DFT results

Task: estimate the DFT-r2SCAN result for NdTm3S6 (space group P21/m).
Answer: bulk modulus K 81 GPa

Q: What does DFT (LDA) give for NiAlO2 (space group R-3m)?
A: The bulk modulus K is 213 GPa.

Q: What does DFT-r2SCAN give for Pt6Cu3H (space group Pmmn)?
A: The bulk modulus K is 220 GPa.

Q: What does DFT-r2SCAN give for VB3 (space group P63/mmc)?
A: The bulk modulus K is 277 GPa.

Task: estimate the DFT-r2SCAN result for cubic SnO2 (space group Pa-3).
Answer: bulk modulus K 229 GPa
Experiment gives it a bulk modulus of 252 GPa (powder, multi-anvil X-ray diffraction).

Task: estimate the DFT-r2SCAN result for Li3Cd28VSe32 (space group P-42m).
Answer: bulk modulus K 44 GPa

Q: What does r2SCAN+rVV10 give for CaLa3N (space group Pm-3m)?
A: The bulk modulus K is 49 GPa.

Task: estimate the DFT-r2SCAN result for RbNaTa2O6 (space group P4/mmm).
Answer: bulk modulus K 209 GPa

Q: What does DFT-r2SCAN give for La2Ta2C3 (space group C2/m)?
A: The bulk modulus K is 130 GPa.

Q: What does DFT-r2SCAN give for CsBaSr2Mg7Al9N16 (space group P1)?
A: The bulk modulus K is 134 GPa.

Q: What does DFT-r2SCAN give for CaTa2O6 (space group Amm2)?
A: The bulk modulus K is 206 GPa.

Q: What does DFT-r2SCAN give for Hf2MoAl3 (space group P63/mmc)?
A: The bulk modulus K is 142 GPa.